Compound  Symmetry  System  Theory  Remark  Result  measured
ordered SnS1.25Se0.75  Pm  point defect Cl_Se (site 3 of 3), 1 out of 6  SevenNet-l3i5+D3(BJ) (machine-learned potential)  -  energy of substitution -1.09 eV  -
B2 RuAl  Pm-3m  neutral point defect V_Al, 32-atom supercell  LDA  -  density of states N(E) averaged over approximately EF ± 0.4 eV 0.846 states/eV per atom  -
CuPt-ordered InP0.5As0.5  R3m  neutral point defect V_In (next to 1 As and 3 P), relative to the pure elements, supercell of 28 atoms  PBE  -  formation energy E_f 3.96 eV  -
zinc-blende Si0.5Ge0.5  F-43m  -  PBE  -  incompressibility 74 GPa  -
TaTiC2  P4/mmm  -  MACE-MPA-0 (machine-learned potential)  -  cell volume per atom 10.7 Å3/atom  -
LaYAl2O6  R32  neutral Al-on-Y antisite, 40-atom cell  LDA  -  theoretical maximum gap around the Fermi energy 4.195 eV; theoretical energy of the lowest unoccupied state relative to the highest occupied state 4.195 eV  -
InGaTe5  I-4  -  PET-MAD-S 1.6 (machine-learned potential)  -  transverse acoustic velocity vT in polycrystalline form 1.585 km s⁻¹; θD from the mean sound velocity 160.0 K  -
demicheleite-(I) (BiSI)  -  -  PBEsol  -  cell volume per atom 29.9 Å3/atom  volume 29.62 Å³/atom (diffraction)
CaMnZn2  P4/nmm  (100) surface, 4.0 Å film  PBEsol  -  magnetic moment 0.82 Bohr magnetons per atom  -
Ta2NbN3(010) surface  Amm2  7.3 Å thick  PBE  -  work function φ 4.33 eV  -
TaVC  P3m1  -  PBE  doubtful: it includes the strain energy of another functional's geometry  ΔEf -0.53 eV/atom  -
alpha-MoSi2(001) surface  -  11.7 Å thick  rVV10  doubtful: it includes the strain energy of another functional's geometry  specific surface energy 2.41 J m-2  -